Simulation summary

formula & space group & case & theory & remark & result & measured \\
\hline
Ag1 Al1 Au1 & R3m & - & r²SCAN & - & formation energy per atom -0.13 eV/atom & - \\
ordered Zr$_{0.5}$Ti$_{0.5}$N & R-3m & - & PBE & doubtful: it includes the strain energy of another functional's geometry & formation energy per atom -1.70 eV/atom & - \\
Ag9 Au1 In2 & Cmmm & +2.4% biaxial strain in the (001) plane, other dimensions held & PBE & - & DOS within ~0.4 eV of E$_{F}$ 0.307 states/eV per atom; mean biaxial stress (tension positive) 3.666 GPa & - \\
ordered Ge$_{0.25}$Si$_{0.75}$ & P-4m2 & - & MACE-MPA-0 (machine-learned potential) & - & bulk modulus 80 GPa & - \\
fluoroperovskite CsCaF$_{3}$ & - & - & PET-OMat-S (machine-learned potential) & - & bulk modulus 47 GPa & bulk modulus 50.9 GPa (from measured elastic constants) \\
Ag1 Co1 & Cmmm & - & EAM (force field) & - & Voigt–Reuss–Hill shear modulus 43.01 GPa; VRH Young's modulus 117.0 GPa; ν$_{H}$ 0.360; longitudinal sound velocity v$_{l}$ (polycrystalline) 4.503 km s⁻¹; shear sound speed (polycrystalline) 2.105 km s⁻¹; Debye temperature derived from elastic moduli 290.9 K & - \\
Fe2 Mn1 Ni9 & P4/mmm & - & SevenNet-l3i5 (machine-learned potential) & - & stiffness matrix element C44 105.9 GPa; ν$_{H}$ 0.307; longitudinal sound velocity v$_{l}$ (polycrystalline) 5.611 km s⁻¹; shear sound speed (polycrystalline) 2.962 km s⁻¹; Debye temperature derived from elastic moduli 441.9 K & - \\
Zr3Si5C8 & P3m1 & +1% uniaxial strain along [0001] & PBE & doubtful & direction-averaged optical dielectric constant 13.29; zero-frequency electronic refractive index (directional average) 3.645 & - \\
gray selenium (Se) & - & - & HSE06 & - & calculated E$_{gap}$ 1.06 eV & band gap 1.74 eV \\
Pt1 Se1 & Fm-3m & - & GFN1-xTB (tight binding) & - & DOS within ~0.2 eV of E$_{F}$ 0.597 states/eV per atom; average band velocity magnitude at E$_{F}$ 9.399 10⁵ m/s; energy difference ΔE with respect to the P42/m phase 230.5 meV per atom & - \\
Li1 Lu2 Pt1 & Fm-3m & +1.6% uniaxial strain along [001] & LDA & - & DOS within ~0.2 eV of E$_{F}$ 0.710 states/eV per atom; average band velocity magnitude at E$_{F}$ 3.135 10⁵ m/s & - \\
I1 In2 Sb1 & P6$_{3}$mc & - & PET-OMat-S+D3(BJ) (machine-learned potential) & - & stiffness matrix element C44 3.95 GPa; ν$_{H}$ 0.307 & - \\
F3 Y1 & Pnma & +3% biaxial strain in the (001) plane & HSE06@PBE & - & calculated E$_{gap}$ 9.98 eV & - \\
Co2 Rh1 Ru1 & P2/m & - & MACE-MPA-0 (machine-learned potential) & - & bulk modulus 223 GPa & - \\
NaI & Fm-3m & at 1 GPa & HSE06@PBE & - & calculated lowest direct band-gap energy E$_{dir}$ 4.734 eV & NaI (Fm-3m) at ambient pressure: band gap 5.9 eV \\
C4 Hf1 Ta3 & Pmmm & - & LDA & doubtful: the k-mesh, or the interpolation on it, may be too coarse & electronic DOS g(E$_{F}$) 0.349 states/eV per atom & - \\
Nb1 O6 Sn1 Sr2 & P4/mmm & - & LDA & - & formation energy per atom -3.01 eV/atom & - \\
Ag3 Bi1 Cu3 Sn1 & Pmm2 & - & PBEsol & - & crystallographic density D$_{x}$ 10.22 g/cc; mean distance to the closest neighbouring atom 2.708 Å; unit-cell parameter a 4.464 Å; b 5.862 Å; unit-cell parameter c 5.229 Å; average Bi-site bond length (12 nearest neighbors) 2.982 Å & - \\
Au7 In1 O4 & C2/m & +1% biaxial strain in the (100) plane & TPSS & - & calculated E$_{gap}$ 0.44 eV & - \\
ordered Ge$_{0.75}$Si$_{0.25}$ & P-3m1 & - & PBE & - & formation energy per atom 0.03 eV/atom & - \\
VSe2 & - & sheet, +1% uniaxial strain along a shortest lattice vector, other dimensions held & PBEsol & not the ground state & electron work function 5.05 eV & - \\
N5 Sc4 Y1 & C2/m & -1% biaxial strain in the (001) plane & PBEsol & - & energy relative to the unstrained structure 3.601 meV per atom; mean biaxial stress (tension positive) -4.694 GPa & - \\
MnP-type NiSi & Pnma & -2% biaxial strain in the (001) plane & PBE & doubtful & energy relative to the unstrained structure 9.154 meV per atom & - \\
Ag1 Cl2 Cu1 & P-4m2 & at 2 GPa & PBE+D4 & - & cell volume per atom 21.1 Å³/atom & - \\